With HSEsol, we obtain for wurtzite aluminum antimonide (P6₃mc, hexagonal) a computed band gap E_g of 1.59 eV. Experiment gives AlSb (F-43m) a band gap of 1.68 eV (27 K).
With B3LYP, we obtain for wurtzite ZnO (P63mc) (-1.5% biaxial strain in the (0001) plane) a computed band gap E_g of 2.89 eV. In the lab, unstrained ZnO (P63mc) shows a band gap of 3.2 eV (300 K).
With GGA-PBE, we obtain for Sr2AlSbO6 (Fm-3m) (at 5 GPa) a computed band gap E_g of 2.19 eV.
Calculations on B1 strontium selenide ((001) plane strained biaxially by +3%, remaining dimensions unchanged) with PBE0 yield a computed band gap E_g of 4.25 eV. Experimentally, unstrained SrSe (NaCl type, Fm-3m) has a band gap of 3.81 eV (single crystal, 2 K, indirect, X conduction band to Gamma valence band).
Calculations on CoNi₇Ge₄Si₄ (Pm, monoclinic) ((010) biaxial strain, ε = +1%) with r²SCAN yield a computed band gap E_g of 0.00 eV.
With r²SCAN, we obtain for SnSb₂O₆ (R3, rhombohedral) (R3-ordered, unlike-pair fraction 45%) a computed band gap E_g of 1.50 eV.
With GGA-PBEsol, we obtain for PbGe₃Te₄ (Cm, monoclinic) a computed band gap E_g of 0.51 eV.
With GGA-PBEsol, we obtain for Ta2O5 (Pmm2) (-1.5% uniaxial strain along [100], other dimensions held) a computed band gap E_g of 1.80 eV. Measurements on unstrained Ta2O5 (phase not stated) find a band gap of 4.0 eV (approximate).
With PBE0@PBE, we obtain for lithium silver fluoride (LiAgF₂) (R3̄m, rhombohedral) (under uniaxial strain of -2% in the [11̄00] direction) a computed band gap E_g of 3.91 eV.
Calculations on HgAs₂O₆ (P3̄1m, trigonal) with HSE06@PBE yield a computed band gap E_g of 2.40 eV.
With GGA-PBEsol, we obtain for magnesium niobate (MgNb₂O₆) (P2/c, monoclinic) a computed band gap E_g of 0.58 eV. When MgNb2O6 (Pbcn) is measured, the optical gap is 4.2 eV (single crystal, 15 K, optical absorption edge).
With HSEsol, we obtain for a 2D slab of ordered Sb₂S₁.₅Te₁.₅ a computed band gap E_g of 1.20 eV.
Calculations on cesium copper vanadium nitride (CsCuVN₂) (P4̄m2, tetragonal) (in the unit cell of RbCuVN₂) with r²SCAN yield a computed band gap E_g of 0.00 eV.
Calculations on intermetallic Hf₃V₂ (P3m1, trigonal) (in the unit cell of Hf₃Ta₂) with DFT-LDA yield a computed band gap E_g of 0.00 eV.
With HSE06@PBE, we obtain for ordered Rb₀.₅K₀.₅AsF₆ (P1̄, triclinic) (in the unit cell of CsKAs₂F₁₂) a computed band gap E_g of 7.73 eV.
With GGA-PBE, we obtain for intermetallic In₂Sn₅ (C2/m, monoclinic) (under uniaxial strain of +2% in the [100] direction) a computed band gap E_g of 0.00 eV.